Computed values

We ran PBEsol on wurtzite Si₀.₅Ge₀.₅ and found that its energy relative to the Pmma phase is 19.45 meV/atom.
When InGaPAs (P3m1) (-2.4% biaxial strain in the (0001) plane, other dimensions held) is calculated with HSE03, the calculated minimum direct band gap is 0.668 eV.
We ran SevenNet-0 (machine-learned potential) on fluorite-type cobalt disilicide (No. 225) (under biaxial strain of +1.5% in the (001) plane) and found that its energy relative to the unstrained structure is 0.608 meV/atom and its mean in-plane normal stress in the tension-positive convention is 0.616 GPa.
We ran r2SCAN on hexagonal MnMoP₂ (No. 187) (at 3 GPa) and found that its density of states within about 0.4 eV of the Fermi energy is 0.428 states/eV per atom and its highest spin moment of any atom is 2.497 μB.
We ran RPBE on orthorhombic MnFeCo₂Ni₄ (No. 25) (under biaxial strain of +1% in the (010) plane) and found that its net magnetic moment μ is 1.48 μB/atom.
We ran rSCAN on rhombohedral CoPd (No. 166) (remark: doubtful: it includes the strain energy of another functional's geometry) and found that its energy relative to the P6̄m2 phase is 6.61 meV/atom.
We ran PBE on monoclinic Ge₂SnN₄ (No. 11) (remark: doubtful) and found that its hole effective mass (harmonic mean over directions) is 5.965 m₀.
When cubic aluminum (Al) (No. 225) is calculated with SevenNet-0 (machine-learned potential), the arithmetic mean of the Voigt and Reuss shear moduli is 22.22 GPa, the Young's modulus (Voigt–Reuss–Hill average) is 61.06 GPa, the elastic modulus C11 is 107.2 GPa, the elastic modulus C12 is 67.45 GPa, the elastic modulus C44 is 23.96 GPa and the Poisson's ratio νH in the Hill approximation is 0.374. As measured, it has a shear modulus of 25 GPa, a Young's modulus of 70 GPa (bulk), a C11 of 108 GPa (fcc), a C12 of 61.3 GPa (cubic, single crystal, 298 K), a C44 of 28.3 GPa (fcc, single crystal) and a Poisson's ratio of 0.33 (cast).
When monoclinic In₂GeSiO₇ (No. 8) is calculated with PBE, the arithmetic mean of the Voigt and Reuss shear moduli is 50.64 GPa, the Young's modulus (Voigt–Reuss–Hill average) is 134.5 GPa, the Poisson's ratio νH in the Hill approximation is 0.328, the polycrystalline longitudinal elastic wave velocity vl is 6.181 km s⁻¹ and the shear sound speed (polycrystalline) is 3.130 km s⁻¹.
When tetragonal magnesium tin nitride (MgSnN₂) (No. 122) is calculated with PBE (remark: doubtful), the one-third of the trace of the high-frequency dielectric tensor is 6.525 and the isotropically averaged refractive index n(λ → ∞) is 2.554.
We ran PBE on trirutile magnesium tantalate (uniaxial strain ∥ [001]: +1.6%) and found that its calculated VBM–CBM gap is 2.83 eV. Experiment gives unstrained MgTa2O6 (P42/mnm) a band gap of 4.28 eV (absorption edge in optical transmission).
When orthorhombic CaMgCo₂Al₈ (No. 65) (+2% biaxial strain parallel to (001), zero out-of-plane strain) is calculated with PBE, the mean distance to the closest neighbouring atom is 2.552 angstrom, the minimum first-shell distance around Co is 2.316 angstrom and the maximum first-shell bond length around cobalt is 2.549 angstrom.
We ran MACE-MPA-0+D3(BJ) (machine-learned potential) on InGa3Se2S2 (P3m1) and found that its min. optical phonon freq. at Γ (imag. as negative) is 25.17 cm-1.
We ran optB86b-vdW on monoclinic SnHg₃Se₂Te₂ (No. 6) and found that its calculated VBM–CBM gap is 0.00 eV.
We ran PBE on Zr3Nb3C2N4 (P4mm) and found that its lattice constant a is 3.198 angstrom, its c-axis lattice parameter is 13.65 angstrom, its theoretical density is 7.518 g/cc, its mean distance to the closest neighbouring atom is 2.229 angstrom, its minimum first-shell distance around Zr is 2.249 angstrom and its maximum first-shell bond length around zirconium is 2.351 angstrom.
We ran PBE on zinc-blende GaSb (F-43m) (+1% biaxial strain in the (001) plane) and found that its energy relative to the unstrained structure is 1.240 meV/atom and its mean in-plane normal stress in the tension-positive convention is 0.728 GPa.
When cubic scandium (Sc) (No. 229) is calculated with PBEsol, the theoretical density is 3.127 g/cc, the mean distance to the closest neighbouring atom is 3.142 angstrom, the lattice constant a is 3.628 angstrom and the minimum Sc–neighbor distance d_min is 3.142 angstrom. In the lab, it shows a = 3.752 Å (β, bcc, 1623 K). In the lab, Sc (hexagonal, P63/mmc) shows a density of 2.99 g/cm³ (298 K).
When rhombohedral Na₂TaNbO₆ (No. 148) (uniaxial strain ∥ [0001]: -3%) is calculated with PET-MAD-S 1.6 (machine-learned potential), the energy relative to the unstrained structure is 6.866 meV/atom and the uniaxial stress σ (positive in tension) is -6.169 GPa.
When CoSe (Fm-3m) (at 3 GPa) is calculated with PBEsol, the theoretical density is 8.219 g/cc, the mean distance to the closest neighbouring atom is 2.406 angstrom and the minimum Co–neighbor distance d_min is 2.406 angstrom. Experimentally, CoSe (B8, P63/mmc) at ambient pressure has a density of 7.647 g/cm³.
We ran PBEsol on monoclinic TiSiGe (No. 12) (+2.4% biaxial strain parallel to (001), zero out-of-plane strain) and found that its density of states within about 0.4 eV of the Fermi energy is 0.376 states/eV per atom, its energy relative to the unstrained structure is 13.50 meV/atom and its mean in-plane normal stress in the tension-positive convention is 6.271 GPa.
We ran PET-OMAD-S (machine-learned potential) on rhombohedral SnCdSe₂ (No. 160) and found that its arithmetic mean of the Voigt and Reuss shear moduli is 12.66 GPa, its Young's modulus (Voigt–Reuss–Hill average) is 34.35 GPa, its Poisson's ratio νH in the Hill approximation is 0.357, its polycrystalline longitudinal elastic wave velocity vl is 3.163 km s⁻¹, its shear sound speed (polycrystalline) is 1.492 km s⁻¹ and its Debye temperature (elastic) is 163.8 K.
We ran PBEsol on trigonal In₃ScAl₂N₆ (No. 157) (at the lattice parameters of In₃Al₂GaN₆) and found that its mean distance to the closest neighbouring atom is 1.967 angstrom and its average of the 4 shortest interatomic distances from the Sc site is 2.116 angstrom.
When L10 NiFe (No. 123) (under biaxial strain of -4.5% in the (001) plane) is calculated with EAM (force field), the atomic volume is 10.0 Å^3/atom. As measured, unstrained NiFe (P4/mmm) has a volume of 11.49 Å³/atom (diffraction).
When a sheet of SnBiSbTe4 is calculated with PBEsol, the ionisation energy is 4.97 eV.